Relaxed structures from a DFT study of Mo on Pb's site in PbS (Fm-3m)

They can include metastable forms and reference structures, such as a clean host or a free molecule. Learned potentials proposed many of the starting structures, and made any amorphous part.

A periodic cell (MoPb63S64, charge +4), relaxed in r2SCAN+rVV10:
128
Lattice="-11.8838 0 11.8838 0 11.8838 11.8838 -11.8838 11.8838 0" pbc="T T T"
Mo -11.912 11.883 0.042
S -11.907 11.883 2.42
Pb -5.953 2.987 2.98
S -2.982 2.961 2.961
Pb -8.906 5.944 2.984
S -5.956 5.94 2.96
Pb -3.007 5.941 2.983
S -8.938 8.925 2.954
Pb -5.957 8.896 2.982
Pb -8.912 2.986 5.942
S -5.956 2.963 5.934
Pb -3.001 2.988 5.931
S -8.931 5.939 5.935
Pb -5.958 5.941 5.938
S -2.981 5.941 5.932
Pb -0.012 5.94 5.943
S -11.893 8.924 5.883
Pb -8.911 8.899 5.936
S -5.954 8.913 5.935
Pb -2.999 8.898 5.94
S -14.847 11.882 5.885
S -8.93 11.881 5.887
Pb -5.955 11.882 5.945
S -11.894 14.838 5.884
Pb -11.882 11.88 6.037
S -8.934 2.96 8.912
Pb -5.965 2.986 8.889
S -11.901 5.909 8.92
Pb -8.912 5.94 8.888
S -5.958 5.941 8.909
Pb -3.005 5.947 8.884
S -14.856 8.922 8.925
Pb -11.901 8.875 8.876
S -8.937 8.924 8.92
Pb -5.954 8.901 8.892
S -2.973 8.927 8.919
S -17.871 11.883 8.936
Pb -14.93 11.884 8.855
S -11.901 11.883 8.865
Pb -8.902 11.882 8.888
S -5.918 11.883 8.918
S -14.858 14.844 8.923
S -8.938 14.841 8.919
Pb -11.904 14.894 8.871
S -11.901 17.856 8.921
S -11.896 2.454 11.886
Pb -8.931 2.966 11.871
S -14.86 5.893 11.875
S -8.945 5.9 11.878
Pb -5.961 5.94 11.872
Pb -11.899 6.019 11.868
S -17.885 8.929 11.882
Pb -14.908 8.878 11.874
S -11.896 8.881 11.878
Pb -8.89 8.871 11.882
S -5.905 8.928 11.875
Pb -2.986 8.899 11.879
S -21.324 11.883 11.872
Pb -17.762 11.881 11.884
S -14.904 11.883 11.879
Pb -11.898 11.882 11.883
S -8.886 11.882 11.885
Pb -6.05 11.883 11.861
S -2.447 11.881 11.893
S -17.886 14.833 11.88
S -5.905 14.838 11.873
Pb -14.913 14.891 11.871
S -11.898 14.883 11.878
Pb -8.896 14.888 11.88
Pb -2.986 14.866 11.878
Pb -11.897 17.744 11.87
Pb -5.961 17.825 11.872
S -14.859 17.87 11.876
S -8.944 17.865 11.879
Pb -8.928 20.798 11.873
S -11.898 21.313 11.883
Pb -11.901 2.994 14.849
S -11.898 5.888 14.836
S -14.856 8.927 14.839
S -8.942 8.922 14.838
Pb -20.794 11.882 14.84
S -17.895 11.881 14.844
S -5.897 11.882 14.829
S -20.822 14.838 14.838
S -14.857 14.837 14.839
S -8.943 14.84 14.836
S -17.84 17.823 14.843
S -11.898 17.877 14.838
S -14.864 20.803 14.846
Pb -11.892 8.878 14.893
Pb -14.886 11.882 14.876
S -11.893 11.881 14.887
Pb -8.876 11.88 14.912
Pb -3.005 11.882 14.862
Pb -17.843 14.867 14.865
Pb -11.894 14.88 14.886
Pb -20.79 17.817 14.868
Pb -14.89 17.823 14.868
Pb -17.834 20.775 14.865
Pb -11.901 20.769 14.851
Pb -11.905 11.883 17.76
Pb -5.956 11.882 17.828
Pb -20.795 14.864 17.819
S -17.839 14.85 17.818
Pb -14.884 14.866 17.823
S -20.815 17.824 17.819
Pb -17.842 17.822 17.822
S -14.866 17.824 17.817
Pb -11.896 17.824 17.827
Pb -20.794 20.777 17.828
S -17.838 20.801 17.819
Pb -14.882 20.777 17.817
S -11.899 8.932 17.867
S -14.856 11.883 17.873
S -8.954 11.882 17.861
S -11.901 14.833 17.867
Pb -11.893 8.926 20.794
Pb -14.843 11.882 20.792
Pb -8.944 11.882 20.8
S -14.857 14.839 20.803
Pb -11.893 14.839 20.794
Pb -17.839 14.864 20.774
Pb -20.796 17.824 20.772
S -17.842 17.825 20.793
Pb -14.888 17.82 20.769
S -20.816 20.804 20.798
Pb -17.846 20.78 20.776
S -11.89 11.882 21.275

A periodic cell (MoPb26S27, charge +4), relaxed in r2SCAN+rVV10:
54
Lattice="8.9129 0 -8.9129 0 8.9129 -8.9129 8.9129 8.9129 0" pbc="T T T"
Mo 8.875 8.935 -17.667
S 8.893 8.937 -15.366
S 11.901 11.891 -14.863
S 14.912 14.895 -14.889
Pb 8.914 5.93 -14.833
Pb 14.834 11.943 -14.832
Pb 11.919 14.836 -14.844
S 8.907 5.963 -11.903
S 5.946 8.927 -11.888
Pb 8.931 8.93 -11.879
S 11.889 8.934 -11.894
S 8.907 11.898 -11.918
Pb 11.903 11.924 -11.906
S 14.862 11.884 -11.88
Pb 14.827 14.836 -11.922
S 11.865 14.89 -11.844
S 8.898 8.926 -8.969
Pb 11.837 8.923 -8.953
S 8.927 2.404 -8.95
Pb 2.981 5.986 -8.941
S 5.973 5.951 -8.93
Pb 8.901 6.008 -8.929
S 11.903 5.968 -8.896
Pb 14.835 5.969 -8.93
S 2.494 8.934 -8.92
Pb 5.902 8.93 -8.923
S 15.388 8.932 -8.858
Pb 8.905 11.837 -8.924
Pb 2.983 11.872 -8.933
S 5.96 11.908 -8.932
S 11.888 11.909 -8.9
Pb 14.834 11.891 -8.925
S 8.941 15.467 -8.936
S 5.996 2.975 -5.983
S 8.952 5.954 -5.97
S 8.951 11.927 -5.987
Pb 5.883 0.021 -5.886
Pb 3.015 3.03 -5.927
Pb 8.919 3.027 -5.916
Pb 5.915 5.92 -5.929
S 2.993 5.989 -5.945
Pb 3.037 8.932 -5.931
S 5.942 8.933 -5.922
S 11.914 8.94 -5.942
Pb 8.918 8.924 -5.788
Pb 2.963 0.017 -2.966
Pb 5.924 3.022 -3.004
Pb 2.983 5.939 -3
S 5.954 5.973 -2.965
Pb 8.921 5.996 -3.008
Pb 5.985 8.934 -2.977
Pb 8.921 11.868 -3.007
S 2.947 2.974 -2.936
S 8.937 8.933 -2.748

A periodic cell (MoPb63S64, charge +4), relaxed in r2SCAN+rVV10 with forces of up to 0.17 eV/Å left:
128
Lattice="-11.8838 0 11.8838 0 11.8838 11.8838 -11.8838 11.8838 0" pbc="T T T"
Pb -2.974 2.977 0.003
Mo -11.909 11.882 0.144
S -11.898 11.882 2.433
Pb -5.941 2.986 2.987
S -2.97 2.959 2.971
Pb -8.898 5.945 2.99
S -5.946 5.939 2.968
Pb -2.996 5.939 2.99
S -8.931 8.925 2.964
Pb -5.951 8.895 2.987
S -5.946 2.962 5.941
Pb -2.992 2.986 5.937
S -8.922 5.938 5.942
S -2.971 5.939 5.94
S -11.883 8.916 5.875
Pb -8.901 8.899 5.941
S -5.945 8.912 5.941
S -14.849 11.881 5.875
S -8.917 11.88 5.877
S -11.884 14.845 5.876
Pb -8.902 2.983 5.957
Pb -11.886 5.933 5.963
Pb -5.948 5.941 5.953
Pb -2.99 8.897 5.952
Pb -17.834 11.881 5.961
Pb -11.876 11.88 6.048
Pb -5.944 11.881 5.961
Pb -11.886 17.828 5.963
S -11.895 11.882 8.847
S -8.926 2.959 8.927
Pb -5.959 2.981 8.9
S -11.893 5.929 8.93
Pb -8.909 5.936 8.899
S -5.95 5.939 8.92
Pb -2.993 5.951 8.895
S -14.851 8.916 8.931
Pb -11.895 8.877 8.882
S -8.927 8.919 8.927
Pb -5.943 8.904 8.899
S -2.965 8.923 8.931
S -17.844 11.881 8.94
Pb -14.917 11.883 8.865
Pb -8.897 11.881 8.891
S -5.938 11.882 8.926
S -14.852 14.848 8.931
S -8.926 14.843 8.927
Pb -11.896 14.888 8.878
S -11.893 17.833 8.931
S -11.886 2.435 11.898
Pb -8.923 2.965 11.88
S -14.852 5.885 11.884
S -8.935 5.895 11.888
Pb -5.952 5.94 11.874
Pb -11.889 6.026 11.869
S -17.883 8.928 11.889
Pb -14.904 8.876 11.879
S -11.887 8.87 11.884
Pb -8.878 8.868 11.888
S -5.887 8.926 11.882
S -21.341 11.882 11.873
Pb -17.748 11.88 11.883
S -14.9 11.882 11.887
Pb -11.889 11.881 11.91
S -8.871 11.881 11.89
Pb -6.044 11.883 11.863
S -2.418 11.88 11.892
S -17.883 14.832 11.889
S -5.887 14.838 11.882
Pb -14.909 14.891 11.877
S -11.888 14.891 11.885
Pb -8.882 14.89 11.887
Pb -11.886 17.737 11.872
Pb -5.952 17.822 11.874
S -14.849 17.876 11.885
S -8.933 17.867 11.889
Pb -14.859 20.785 11.886
Pb -8.924 20.798 11.88
S -11.89 21.328 11.893
S -8.932 8.92 14.849
Pb -20.758 11.883 14.848
S -5.875 11.881 14.84
S -20.814 14.839 14.849
S -8.932 14.841 14.849
Pb -11.89 3.02 14.863
S -11.888 5.873 14.853
S -14.849 8.925 14.851
Pb -11.884 8.89 14.907
S -17.902 11.88 14.855
Pb -14.867 11.881 14.884
S -11.886 11.881 14.86
Pb -8.882 11.879 14.925
Pb -3.021 11.881 14.866
S -14.849 14.838 14.852
Pb -17.835 14.866 14.871
Pb -11.886 14.867 14.904
Pb -20.781 17.816 14.875
S -17.83 17.822 14.851
Pb -14.879 17.823 14.874
S -11.887 17.89 14.855
Pb -11.891 20.743 14.861
Pb -17.824 20.775 14.872
S -14.854 20.803 14.855
S -17.828 14.85 17.825
Pb -20.785 14.863 17.825
Pb -14.873 14.865 17.836
S -20.806 17.822 17.827
Pb -17.831 17.821 17.837
S -14.855 17.822 17.824
Pb -20.785 20.778 17.841
S -17.829 20.8 17.825
Pb -14.876 20.776 17.823
S -11.89 8.934 17.878
S -14.845 11.882 17.877
Pb -11.893 11.882 17.852
S -8.948 11.881 17.867
S -11.89 14.83 17.878
Pb -11.887 8.942 20.796
Pb -14.818 11.88 20.787
Pb -8.954 11.881 20.799
S -14.848 14.838 20.817
Pb -11.887 14.819 20.796
Pb -17.826 14.859 20.784
Pb -20.792 17.826 20.784
S -17.834 17.823 20.803
Pb -14.876 17.813 20.779
S -20.81 20.803 20.811
Pb -17.841 20.782 20.784
S -11.885 11.881 21.158

A periodic cell (MoPb26S27, charge +4), relaxed in r2SCAN+rVV10:
54
Lattice="8.9129 0 -8.9129 0 8.9129 -8.9129 8.9129 8.9129 0" pbc="T T T"
Pb 14.89 14.875 -17.794
Pb 5.998 8.902 -14.851
S 8.902 8.89 -14.868
S 11.879 11.853 -14.89
S 14.872 14.848 -14.929
Pb 8.945 5.964 -14.786
Pb 11.863 8.9 -14.849
Pb 8.94 11.828 -14.797
Pb 14.875 11.891 -14.821
Pb 11.955 14.806 -14.811
Pb 3.07 8.901 -11.964
Pb 8.942 8.902 -12.017
S 8.87 5.889 -11.869
S 5.901 8.886 -11.903
S 11.898 8.889 -11.944
Pb 14.771 8.903 -11.925
S 14.83 11.835 -11.907
S 8.878 11.885 -11.876
Pb 11.945 11.907 -11.893
Pb 8.948 14.77 -11.908
S 11.82 14.841 -11.887
Pb 14.851 14.804 -11.877
S 5.915 5.913 -8.952
S 2.41 8.883 -9.031
S 8.891 2.324 -8.919
Pb 5.967 2.941 -8.885
Pb 3.03 5.94 -8.886
S 11.861 5.907 -8.927
Pb 8.992 6.002 -8.853
Pb 6.047 8.912 -8.855
Pb 11.979 8.908 -8.871
S 15.353 8.893 -8.95
Pb 8.982 11.813 -8.853
Pb 3.023 11.852 -8.891
S 5.926 11.853 -8.947
S 11.868 11.852 -8.919
S 8.891 15.45 -8.912
S 8.97 8.905 -8.796
S 5.963 2.937 -6.008
S 2.961 5.936 -5.987
S 5.939 8.895 -5.957
S 11.885 8.897 -5.984
Pb 3.038 2.996 -5.897
Pb 5.965 5.914 -5.903
S 8.921 5.924 -5.942
Pb 8.934 8.899 -5.934
S 8.925 11.856 -5.943
S 2.913 2.931 -2.967
Pb 0.026 3.022 -2.999
Pb 5.934 2.995 -2.968
Pb 3.034 5.888 -2.976
S 5.909 5.931 -2.998
S 8.937 8.891 -2.558
Mo 8.943 8.888 -0.31

A periodic cell (MoPb63S64, charge +4), relaxed in r2SCAN+rVV10:
128
Lattice="-11.8838 0 11.8838 0 11.8838 11.8838 -11.8838 11.8838 0" pbc="T T T"
Pb -2.948 2.975 0.028
Pb -5.92 5.949 0.038
Pb -8.899 8.911 0.021
S -11.87 11.891 2.907
Pb -5.914 2.99 3.009
S -2.948 2.969 2.981
S -5.922 5.949 2.987
Pb -2.962 5.944 3.011
Pb -8.879 5.959 3.015
S -8.906 8.93 2.977
Pb -5.93 8.912 3.01
Pb -11.868 8.959 3.015
Pb -14.794 11.89 3.017
Pb -8.942 11.89 3.028
Pb -11.868 14.822 3.014
Pb -11.872 5.958 5.935
Pb -5.924 5.951 5.947
S -11.867 8.933 5.911
Pb -17.804 11.891 5.936
S -14.817 11.89 5.927
Pb -11.867 11.889 5.887
S -8.906 11.89 5.919
S -11.868 14.845 5.912
Pb -8.879 2.996 5.964
S -5.929 2.973 5.965
Pb -2.976 2.997 5.952
S -8.9 5.947 5.969
S -2.952 5.949 5.966
Pb -14.857 8.901 5.954
Pb -8.881 8.904 5.959
S -5.928 8.921 5.967
Pb -2.974 8.906 5.962
S -8.903 2.97 8.934
Pb -5.932 2.998 8.917
Pb -11.867 3.061 8.909
Pb -14.86 5.944 8.914
S -11.87 5.888 8.934
S -5.927 5.95 8.939
Pb -8.876 5.95 8.918
Pb -2.977 5.954 8.914
Pb -17.815 8.9 8.919
S -14.825 8.931 8.943
Pb -11.87 8.919 8.893
S -8.909 8.934 8.942
Pb -5.924 8.904 8.92
S -2.947 8.93 8.938
Pb -20.704 11.891 8.907
S -17.875 11.89 8.946
Pb -14.855 11.893 8.874
Pb -8.901 11.89 8.912
S -5.867 11.891 8.932
Pb -3.036 11.889 8.921
S -8.91 14.846 8.941
S -14.826 14.851 8.942
Pb -11.872 14.866 8.889
S -11.869 17.89 8.935
Pb -11.869 20.719 8.907
S -11.872 11.89 9.01
S -11.872 2.411 11.878
S -14.823 5.901 11.902
S -8.906 5.894 11.907
Pb -11.869 6.033 11.929
S -17.876 8.932 11.909
Pb -14.876 8.876 11.908
S -11.87 8.868 11.91
Pb -8.839 8.876 11.918
S -5.874 8.94 11.902
S -21.375 11.891 11.891
Pb -17.715 11.889 11.934
S -14.894 11.89 11.905
Pb -11.866 11.891 11.872
S -8.846 11.889 11.902
Pb -6.012 11.892 11.916
S -2.383 11.889 11.908
S -17.875 14.846 11.908
S -5.875 14.844 11.901
Pb -20.783 14.869 11.906
Pb -14.88 14.91 11.906
S -11.87 14.913 11.91
Pb -8.844 14.9 11.915
Pb -11.866 17.747 11.932
Pb -17.804 17.831 11.922
S -14.82 17.878 11.903
S -8.903 17.885 11.908
Pb -14.831 20.805 11.911
S -11.875 21.368 11.875
S -11.864 5.95 14.863
S -14.831 8.927 14.861
Pb -11.858 8.877 14.923
S -8.903 8.922 14.86
S -17.807 11.89 14.865
Pb -14.869 11.89 14.913
Pb -8.838 11.888 14.931
S -5.925 11.89 14.852
S -20.789 14.85 14.862
Pb -17.815 14.868 14.894
S -14.832 14.854 14.861
Pb -11.861 14.901 14.92
S -8.904 14.857 14.859
Pb -20.763 17.819 14.899
S -17.806 17.832 14.871
Pb -14.845 17.836 14.897
S -11.864 17.83 14.865
Pb -17.797 20.79 14.894
S -14.832 20.811 14.866
S -11.866 11.89 14.983
Pb -17.817 11.891 17.821
Pb -11.877 11.892 17.753
Pb -20.765 14.877 17.841
Pb -14.858 14.876 17.845
Pb -23.756 17.823 17.818
Pb -17.808 17.83 17.832
Pb -20.762 20.784 17.849
S -17.812 20.808 17.85
S -11.873 8.919 17.914
S -14.844 11.891 17.919
S -8.898 11.89 17.916
S -17.812 14.86 17.85
S -11.874 14.862 17.915
S -20.784 17.833 17.853
S -14.836 17.832 17.85
S -14.829 14.849 20.823
Pb -17.808 14.878 20.804
Pb -20.758 17.831 20.803
S -17.81 17.832 20.823
S -20.788 20.81 20.818
S -11.86 11.888 21.281
Mo -11.856 11.888 23.511

A periodic cell (MoPb63S64, charge +3, atomic moments summing to 0.9 μB), relaxed in r2SCAN+rVV10:
128
Lattice="-11.8838 0 11.8838 0 11.8838 11.8838 -11.8838 11.8838 0" pbc="T T T"
S -11.874 11.885 2.504
Pb -2.944 0 2.946
Pb -5.922 2.979 2.985
S -2.954 2.968 2.961
S -5.93 5.945 2.965
Pb -2.975 5.94 2.981
Pb -8.887 5.953 2.989
Pb -11.881 8.934 2.97
S -8.923 8.922 2.954
Pb -5.94 8.91 2.981
Pb -11.879 14.835 2.971
S -5.933 2.967 5.942
Pb -2.976 2.977 5.933
Pb -11.874 5.943 5.944
S -8.907 5.943 5.946
Pb -5.928 5.943 5.941
S -2.955 5.942 5.937
S -11.872 8.929 5.89
Pb -8.89 8.908 5.938
S -5.932 8.916 5.938
Pb -2.974 8.908 5.94
Pb -17.807 11.884 5.949
S -14.83 11.884 5.919
S -8.927 11.884 5.918
S -11.872 14.839 5.891
Pb -8.888 2.978 5.953
Pb -11.866 11.884 6.036
S -8.918 2.965 8.923
Pb -5.948 2.977 8.896
S -11.881 5.906 8.924
Pb -8.894 5.937 8.901
S -5.939 5.94 8.916
Pb -2.981 5.951 8.896
S -14.84 8.915 8.924
Pb -11.88 8.882 8.88
S -8.914 8.914 8.921
Pb -5.931 8.907 8.896
S -2.952 8.92 8.922
Pb -20.81 11.885 8.932
S -17.837 11.885 8.928
Pb -14.893 11.886 8.875
S -11.879 11.886 8.881
Pb -8.874 11.884 8.875
S -5.924 11.885 8.925
S -14.84 14.855 8.923
Pb -11.881 14.893 8.877
S -8.913 14.855 8.92
S -11.88 17.863 8.926
Mo -11.885 0.002 11.881
S -11.887 2.448 11.886
Pb -17.817 5.949 11.883
S -14.84 5.906 11.879
S -8.92 5.899 11.888
Pb -11.882 6.018 11.885
Pb -20.799 8.932 11.883
S -17.886 8.928 11.885
Pb -14.884 8.882 11.878
S -11.888 8.869 11.887
Pb -8.858 8.866 11.891
S -5.899 8.931 11.879
Pb -2.964 8.939 11.881
S -21.285 11.886 11.884
Pb -17.739 11.882 11.885
S -14.901 11.884 11.876
Pb -11.84 11.885 11.889
S -8.884 11.884 11.885
Pb -6.003 11.885 11.879
S -2.508 11.884 11.877
Pb -20.796 14.837 11.885
S -17.885 14.839 11.886
S -5.899 14.84 11.879
Pb -2.964 14.828 11.882
Pb -14.888 14.89 11.877
S -11.889 14.901 11.888
Pb -8.863 14.896 11.889
Pb -17.816 17.817 11.883
Pb -11.88 17.754 11.889
S -14.838 17.861 11.88
S -8.919 17.869 11.889
S -11.89 21.319 11.885
S -11.872 5.907 14.844
S -14.843 8.917 14.842
S -8.914 8.912 14.845
Pb -20.807 11.884 14.837
S -17.831 11.885 14.835
S -5.916 11.884 14.831
S -20.805 14.846 14.839
S -14.841 14.852 14.842
S -8.914 14.856 14.845
S -17.815 17.824 14.849
S -11.871 17.865 14.845
S -14.837 20.8 14.845
Pb -11.867 8.877 14.895
Pb -14.877 11.885 14.879
S -11.868 11.886 14.894
Pb -8.855 11.883 14.911
Pb -17.823 14.858 14.866
Pb -11.868 14.888 14.89
Pb -20.771 17.814 14.875
Pb -14.858 17.829 14.865
Pb -17.804 20.789 14.87
Pb -11.872 11.886 17.743
Pb -17.809 11.884 17.815
S -14.836 11.885 17.834
S -8.928 11.885 17.849
Pb -20.774 14.859 17.823
S -17.816 14.852 17.822
Pb -14.857 14.86 17.824
Pb -23.758 17.827 17.827
S -20.791 17.826 17.83
Pb -17.812 17.824 17.825
S -14.84 17.826 17.822
Pb -20.771 20.789 17.838
S -17.817 20.802 17.826
Pb -14.859 20.791 17.818
S -11.878 8.931 17.882
S -11.878 14.841 17.884
Pb -11.881 8.931 20.8
Pb -14.834 11.884 20.814
S -14.833 14.85 20.807
Pb -11.879 14.837 20.8
Pb -17.813 14.862 20.781
Pb -20.777 17.832 20.786
S -17.822 17.829 20.8
Pb -14.864 17.819 20.78
S -20.802 20.804 20.807
Pb -17.83 20.793 20.781
S -11.883 11.882 21.261

A periodic cell (MoPb26S27, charge +4), relaxed in HSE06 with forces of up to 0.15 eV/Å left:
54
Lattice="8.9129 0 -8.9129 0 8.9129 -8.9129 8.9129 8.9129 0" pbc="T T T"
S 8.893 8.911 -15.371
S 11.889 11.868 -14.86
S 14.893 14.872 -14.904
Pb 8.914 5.957 -14.839
Pb 8.906 11.864 -14.846
Pb 14.83 11.912 -14.841
Pb 11.907 14.814 -14.838
S 8.892 5.942 -11.887
S 5.944 8.907 -11.894
Pb 8.941 8.921 -11.881
S 11.889 8.912 -11.888
S 8.897 11.88 -11.881
Pb 11.903 11.91 -11.913
S 14.86 11.856 -11.887
Pb 14.84 14.815 -11.905
S 11.841 14.871 -11.855
S 8.916 2.392 -8.92
S 5.949 5.939 -8.94
S 11.878 5.942 -8.904
Pb 2.993 5.957 -8.919
Pb 8.926 5.99 -8.905
Pb 14.848 5.962 -8.909
S 2.468 8.911 -8.937
Pb 5.944 8.92 -8.893
S 8.915 8.914 -8.916
Pb 11.882 8.912 -8.94
S 15.365 8.916 -8.899
Pb 8.909 11.839 -8.924
Pb 2.986 11.864 -8.927
S 5.955 11.882 -8.933
S 11.881 11.882 -8.896
Pb 14.836 11.873 -8.913
S 8.916 15.426 -8.92
S 5.99 2.956 -5.983
S 8.929 5.944 -5.959
S 2.971 5.97 -5.951
S 8.936 11.881 -5.957
Pb 2.995 3.012 -5.925
Pb 5.926 5.914 -5.919
Pb 2.971 8.913 -5.949
S 5.943 8.912 -5.948
Pb 8.896 8.911 -5.946
S 11.886 8.918 -5.947
Pb 14.83 8.915 -5.922
Pb 2.995 0.003 -2.997
Pb 5.924 3.015 -2.996
Pb 3 5.917 -2.991
S 5.939 5.957 -2.982
Pb 8.927 5.967 -2.983
Pb 5.947 8.915 -2.97
Pb 8.923 11.869 -2.995
S 2.937 2.956 -2.932
S 8.935 8.916 -2.474
Mo 8.909 8.907 -0.004

A periodic cell (MoPb26S27, charge +2, net moment 2 μB), relaxed in HSE06:
54
Lattice="8.9129 0 -8.9129 0 8.9129 -8.9129 8.9129 8.9129 0" pbc="T T T"
S 8.883 8.895 -15.332
S 11.862 11.852 -14.882
S 14.84 14.865 -14.912
Pb 5.954 8.922 -14.838
Pb 14.874 11.911 -14.83
Pb 11.921 14.837 -14.828
Pb 5.982 5.928 -11.852
S 8.874 5.961 -11.904
Pb 2.996 8.922 -11.879
S 5.92 8.902 -11.911
Pb 8.964 8.938 -11.867
S 11.869 8.905 -11.909
Pb 14.892 8.928 -11.856
S 8.887 11.825 -11.88
S 14.835 11.836 -11.907
Pb 5.974 11.919 -11.861
Pb 11.917 11.911 -11.872
S 11.832 14.864 -11.904
Pb 8.947 2.985 -11.819
Pb 8.956 14.869 -11.821
S 5.928 5.96 -8.956
S 8.899 2.533 -8.935
Pb 6.014 2.985 -8.889
Pb 11.871 2.977 -8.897
Pb 2.982 5.954 -8.892
Pb 8.954 5.985 -8.878
S 11.811 5.958 -8.94
S 2.499 8.896 -8.948
Pb 5.967 8.936 -8.873
S 8.922 8.925 -8.912
Pb 11.891 8.937 -8.922
S 15.297 8.898 -8.916
S 5.951 11.824 -8.943
S 11.828 11.826 -8.928
Pb 8.947 11.953 -8.888
Pb 6.012 14.868 -8.88
S 8.883 15.24 -8.95
S 5.942 2.935 -5.986
Pb 8.937 2.977 -5.965
S 2.936 5.963 -5.983
S 8.892 5.961 -6.021
Pb 2.964 8.92 -5.959
S 5.923 8.905 -5.964
S 11.867 8.911 -5.965
S 8.904 11.827 -6.004
Pb 3.004 3.01 -5.919
Pb 5.973 5.937 -5.913
Pb 0.03 5.953 -5.939
Pb 8.913 8.936 -5.942
S 2.933 2.935 -2.978
S 5.91 5.956 -3.007
Pb 3.009 5.937 -2.949
S 8.914 8.898 -2.536
Mo 8.898 8.899 -0.022

A periodic cell (MoPb26S27, charge +1, net moment 3 μB), relaxed in HSE06:
54
Lattice="8.9129 0 -8.9129 0 8.9129 -8.9129 8.9129 8.9129 0" pbc="T T T"
Pb 11.877 11.864 -17.794
S 8.902 8.9 -15.274
Pb 5.994 8.921 -14.852
Pb 8.956 11.864 -14.87
S 11.856 11.867 -14.888
S 14.84 14.859 -14.923
Pb 14.89 11.898 -14.83
Pb 11.931 14.857 -14.817
S 8.866 5.955 -11.906
S 5.91 8.901 -11.918
Pb 8.952 8.932 -11.867
S 11.811 8.903 -11.882
S 8.871 11.837 -11.898
Pb 5.982 11.893 -11.852
Pb 11.919 11.899 -11.859
S 14.814 11.854 -11.93
S 11.821 14.858 -11.904
Pb 8.948 2.959 -11.801
Pb 5.986 5.949 -11.848
Pb 2.984 8.921 -11.84
Pb 8.952 14.886 -11.808
S 5.926 5.955 -8.963
S 15.209 8.898 -8.953
S 5.934 11.836 -8.959
S 8.878 15.257 -8.953
S 8.887 2.532 -8.945
Pb 6.032 2.958 -8.888
Pb 2.985 5.98 -8.876
Pb 8.967 6.022 -8.867
S 11.808 5.96 -8.941
S 2.558 8.9 -8.93
Pb 5.968 8.931 -8.886
S 8.918 8.923 -8.915
Pb 11.939 8.93 -8.896
S 11.821 11.841 -8.934
Pb 8.961 11.893 -8.873
Pb 6.025 14.886 -8.884
S 5.933 2.944 -6.003
S 2.935 5.949 -5.984
S 8.889 5.961 -6.024
S 5.952 8.903 -6.018
S 11.847 8.911 -5.987
S 8.896 11.842 -6.011
Pb 3.015 2.988 -5.907
Pb 5.983 5.945 -5.913
Pb 0.047 5.98 -5.936
Pb 2.978 8.921 -5.945
Pb 8.939 8.93 -5.896
S 2.914 2.944 -2.985
S 5.897 5.943 -3.021
Pb 3.009 5.945 -2.939
Pb 5.983 8.921 -2.939
S 8.875 8.898 -2.624
Mo 8.896 8.906 -0.023

A periodic cell (MoPb26S27, net moment 2 μB), relaxed in HSE06:
54
Lattice="8.9129 0 -8.9129 0 8.9129 -8.9129 8.9129 8.9129 0" pbc="T T T"
Pb 11.896 11.874 -17.788
S 8.897 8.912 -15.304
Pb 6.011 8.917 -14.851
Pb 8.958 11.874 -14.85
S 11.848 11.881 -14.896
S 14.837 14.863 -14.925
Pb 14.904 11.898 -14.817
Pb 11.951 14.859 -14.795
S 8.857 5.948 -11.924
S 5.889 8.898 -11.942
S 11.809 8.913 -11.906
S 8.861 11.847 -11.926
Pb 5.985 11.884 -11.852
S 14.805 11.855 -11.938
S 11.819 14.863 -11.908
Pb 8.954 2.963 -11.8
Pb 5.99 5.951 -11.844
Pb 2.984 8.917 -11.823
Pb 8.96 8.921 -11.844
Pb 11.929 11.9 -11.842
Pb 8.962 14.873 -11.801
S 8.872 2.531 -8.958
S 5.911 5.947 -8.972
S 15.185 8.889 -8.979
S 5.904 11.843 -8.97
S 8.871 15.275 -8.964
Pb 6.033 2.963 -8.88
Pb 2.983 5.972 -8.867
Pb 8.976 5.996 -8.856
S 11.825 5.966 -8.936
S 2.528 8.916 -8.934
Pb 5.99 8.919 -8.875
S 8.916 8.916 -8.917
Pb 11.957 8.925 -8.87
Pb 8.972 11.869 -8.862
S 11.814 11.859 -8.932
Pb 6.034 14.872 -8.875
S 5.929 2.956 -6.013
S 2.932 5.955 -5.987
S 8.895 5.96 -6.011
S 5.925 8.913 -6.023
S 11.823 8.922 -6.008
S 8.9 11.854 -6.015
Pb 3.03 2.982 -5.894
Pb 5.997 5.938 -5.908
Pb 0.055 5.974 -5.938
Pb 3.012 8.915 -5.91
Pb 8.965 8.924 -5.876
S 2.906 2.956 -2.99
S 5.89 5.939 -3.028
Pb 3.015 5.94 -2.926
Pb 5.983 8.917 -2.938
S 8.852 8.891 -2.649
Mo 8.879 8.908 -0.041

A periodic cell (MoPb26S27, charge +3, net moment 1 μB), relaxed in HSE06:
54
Lattice="8.9129 0 -8.9129 0 8.9129 -8.9129 8.9129 8.9129 0" pbc="T T T"
Pb 14.885 14.877 -17.815
S 8.899 8.911 -15.346
S 11.902 11.867 -14.855
S 14.894 14.873 -14.905
Pb 5.937 8.914 -14.845
Pb 14.842 11.909 -14.844
Pb 11.9 14.823 -14.848
S 8.891 5.961 -11.866
S 5.94 8.907 -11.894
Pb 8.931 8.914 -11.886
S 11.887 8.913 -11.891
S 8.9 11.859 -11.858
Pb 11.901 11.908 -11.91
S 14.855 11.856 -11.889
Pb 14.854 14.822 -11.897
Pb 8.931 14.876 -11.861
S 11.844 14.873 -11.857
S 8.915 2.47 -8.921
Pb 5.959 2.958 -8.911
S 5.965 5.952 -8.941
Pb 8.922 5.977 -8.914
S 11.862 5.957 -8.907
S 2.481 8.91 -8.941
Pb 5.954 8.915 -8.903
S 8.916 8.914 -8.92
Pb 11.877 8.913 -8.934
S 15.354 8.915 -8.901
Pb 8.911 11.85 -8.923
S 5.972 11.868 -8.933
S 11.868 11.873 -8.898
Pb 11.873 14.871 -8.927
S 8.918 15.357 -8.92
S 5.99 2.953 -5.984
Pb 8.905 2.951 -5.977
S 2.979 5.97 -5.951
S 8.935 5.967 -5.983
Pb 2.959 8.912 -5.962
Pb 8.903 8.914 -5.95
S 8.942 11.864 -5.976
Pb 8.912 14.869 -5.964
Pb 2.981 3.005 -5.941
Pb 5.934 5.919 -5.928
S 5.946 8.914 -5.95
S 11.894 8.919 -5.947
Pb 0.008 2.958 -2.961
Pb 5.935 3.004 -2.989
Pb 2.992 5.92 -2.992
S 5.933 5.959 -2.985
Pb 5.967 8.917 -2.96
Pb 11.897 8.913 -2.992
S 2.939 2.953 -2.935
S 8.936 8.915 -2.5
Pb 2.948 2.949 -0.022
Mo 8.917 8.913 -0.006
